According to r2SCAN meta-GGA, trigonal ordered Mg0.5Zn0.5O (11-20) [P3m1] (9.8 Å film) has an electron affinity of 3.29 eV.
According to HSE06@PBE, rhombohedral ordered AlAs0.5Sb0.5 (11-20) [R3m] (8.5 Å film) has an electron affinity of 3.87 eV.
At the vdW-DF-cx level, a two-dimensional crystal of orthorhombic ordered GeTe0.5Se0.5 [Pmc21] (3 layers) (remark: doubtful) shows an electron affinity of 3.71 eV.
As measured, GeSe (Pnma) has an electron affinity of 4.27 eV (ionisation energy less the band gap). At the HSE06 hybrid DFT level, a sheet of α-GeSe [Pnma] (3 layers) shows an electron affinity of 3.43 eV.
At the r2SCAN+D3(BJ) level, a neutral sulfur vacancy defect in a sheet of Mo2WS6 (36-atom cell) shows an electron affinity of 4.76 eV.
According to HSEsol, the (11-20) surface of Al5P4As [R3m] (7.9 Å film) has an electron affinity of 4.16 eV.
Experiment gives BN (cubic, F-43m) an electron affinity of -0.3 eV. At the MS2 level, a two-dimensional crystal of r-BN (2 layers) (remark: doubtful) shows an electron affinity of 1.00 eV.
At the DFT (PBE) level, a two-dimensional crystal of Al3Ga2InTe6 (remark: doubtful) shows an electron affinity of 3.40 eV.
According to rev-vdW-DF2, the (010) surface of Ge3SSeTe [Cm] (6.0 Å film) has an electron affinity of 4.54 eV.
According to DFT (PBE), tetragonal MgHg2SeTe2 (1 0 0) [I-4m2] (9.2 Å film) has an electron affinity of 4.42 eV.
At the HSE06@PBE level, monoclinic ordered Ge0.25Si0.75 (1 0 0) [C2/m] (6.3 Å film, hydrogen-capped) shows an electron affinity of 3.19 eV.
At the r2SCAN meta-GGA level, the (001) surface of wulfenite (PbMoO4) [I41/a] (6.0 Å film) shows an electron affinity of 3.93 eV.
At the HSE06@PBE level, trigonal Al2GaP3 (11-20) [P3m1] (3.8 Å film) shows an electron affinity of 3.46 eV.
At the DFT-LDA level, a two-dimensional crystal of 1T-HfS2 (4 layers) shows an electron affinity of 5.62 eV.
According to DFT (PBEsol), the (100) surface of alpha-cristobalite-like CO2 [P41212] (6.0 Å film) has an electron affinity of 3.56 eV.
According to rev-vdW-DF2, the (001) surface of KSbSe2 [P2/c] (18.8 Å film) has an electron affinity of 3.87 eV.